DFT results

Task: estimate the r²SCAN+D3(BJ) result for BPS4 (I222).
Answer: volumetric mass density 2.183 g/cc, avg. NN distance r_NN 1.951 Å, lattice parameter along the a axis 5.233 Å, unit-cell parameter b 5.600 Å, c-axis length 8.826 Å and mean distance d_avg of the 4 nearest atoms from the B site 1.934 Å
In the lab, it shows a density of 1.98 g/cm³ (α, orthorhombic, experimental, not X-ray) and a = 5.25, b = 5.6, c = 9.04 Å (diffraction, on the paper's own axes).

Task: estimate the HSE result for Zn2NiCo (P4/mmm) (remark: without LO-TO splitting).
Answer: highest phonon wavenumber at q = 0 (without LO–TO splitting) 280 cm-1

Q: What does r²SCAN give for Mn2CoGe (F-43m) (-0.75% uniaxial strain along [001]) (remark: without LO-TO splitting)?
A: The highest phonon wavenumber at q = 0 (without LO–TO splitting) is 272 cm-1.

Task: estimate the r²SCAN result for In4Al2NP5 (Pm).
Answer: lowest ω_opt(Γ) (< 0 if imaginary) 54.17 cm-1

Task: estimate the GGA-PBEsol result for Mg3Y3AuSi2 (P-62m).
Answer: ΔH_f -0.72 eV atom⁻¹

Q: What does GGA-PBEsol give for SrCaTi2N4 (P4mm) (remark: doubtful)?
A: The effective mass of electrons is 0.22 m_0.

Q: What does rVV10 give for PtTe (R-3m) (-2.4% uniaxial strain along [1-100])?
A: The electronic density of states near the Fermi level (within about 0.2 eV) is 0.515 states/eV per atom, the Fermi velocity averaged over the Fermi surface is 7.286 10⁵ m/s, the strain-induced change in total energy is 3.542 meV/atom and the uniaxial tensile stress (negative in compression) is -1.887 GPa.

Q: What does r²SCAN give for AlInPAs (Pmm2) (-2.4% (010) biaxial strain)?
A: The strain-induced change in total energy is 12.98 meV/atom and the direction-averaged in-plane stress σ_ip (positive for tension) is -3.613 GPa.

Task: estimate the rVV10 result for Pt4SSe7 (P3m1).
Answer: ΔH_f -0.36 eV atom⁻¹

Q: What does rVV10 give for V2S5 (P21/m)?
A: The lowest ω_opt(Γ) (< 0 if imaginary) is 71.34 cm-1.

Q: What does GGA-PBEsol give for NiRuAl2 (I-4m2)?
A: The average volume per atom is 12.8 Å³ per atom.

Task: estimate the PET-OMAD-S+D3(BJ) (machine-learned potential) result for Ag4CaSrS4 (C2/m).
Answer: G_VRH 28.14 GPa, polycrystalline Young's modulus (Hill) 74.92 GPa, isotropic Poisson ratio (VRH) 0.331, longitudinal sound velocity v_l (polycrystalline) 4.379 km/s, transverse elastic wave velocity in the polycrystal 2.200 km/s and Debye temperature from elastic constants 272.3 K

Task: estimate the MACE-MPA-0 (machine-learned potential) result for Al2Pt2LaSc (P-3m1) (12 GPa) (remark: without LO-TO splitting).
Answer: highest phonon wavenumber at q = 0 (without LO–TO splitting) 351 cm-1

Task: estimate the BEEF-vdW result for 2H-VSe2 (P63/mmc).
Answer: average volume per atom 22.4 Å³ per atom

Q: What does rVV10 give for GaIn4P5 (R3m)?
A: The effective mass of electrons is 0.05 m_0.

Task: estimate the HSE result for AgLuFr2Br6 (Fm-3m) (+1.5% [110] uniaxial strain).
Answer: computed E_gap 4.24 eV

Task: estimate the GGA-PBEsol result for VInO4 (Pnc2).
Answer: lowest ω_opt(Γ) (< 0 if imaginary) 116.7 cm-1, mean κ_lat (T = 300 K) 5.326 W/(m·K) and directionally averaged lattice thermal conductivity at 300 K without isotope scattering 5.329 W/(m·K)

Q: What does r²SCAN give for B3As2Sb (Imm2) (-2.4% (010) biaxial strain)?
A: The strain-induced change in total energy is 18.50 meV/atom and the direction-averaged in-plane stress σ_ip (positive for tension) is -8.414 GPa.

Task: estimate the GAM result for monoclinic NiP2 (C2/c) (-1.5% biaxial strain in the (010) plane) (remark: without LO-TO splitting).
Answer: highest phonon wavenumber at q = 0 (without LO–TO splitting) 495 cm-1

Task: estimate the r²SCAN result for SnSi7 (R3m) (-1% biaxial strain in the (0001) plane).
Answer: lattice parameter along the a axis 3.903 Å, c-axis length 38.94 Å, volumetric mass density 3.057 g/cc, avg. NN distance r_NN 2.371 Å, smallest first-neighbour distance of tin 2.489 Å and d_max from Sn to its first coordination shell 2.590 Å

Task: estimate the LDA result for InPt5 (C2/m).
Answer: electronic density of states near the Fermi level (within about 0.4 eV) 0.922 states/eV per atom

Q: What does GGA-PBEsol give for BaLaAgS3 (Cmcm) (-3% uniaxial strain along [001]) (remark: without LO-TO splitting)?
A: The highest phonon wavenumber at q = 0 (without LO–TO splitting) is 291 cm-1.

Q: What does r²SCAN+SOC give for NbCo2Zn (Fm-3m)?
A: The electronic density of states near the Fermi level (within about 0.2 eV) is 0.471 states/eV per atom, the highest spin magnetic moment among all atomic sites is 0.787 μB and the largest absolute orbital contribution to an atom's magnetic moment is 0.017 μB.

Q: What does r²SCAN+rVV10 give for Sn2Hf3SSe9 (P3m1)?
A: The effective mass of electrons is 0.43 m_0.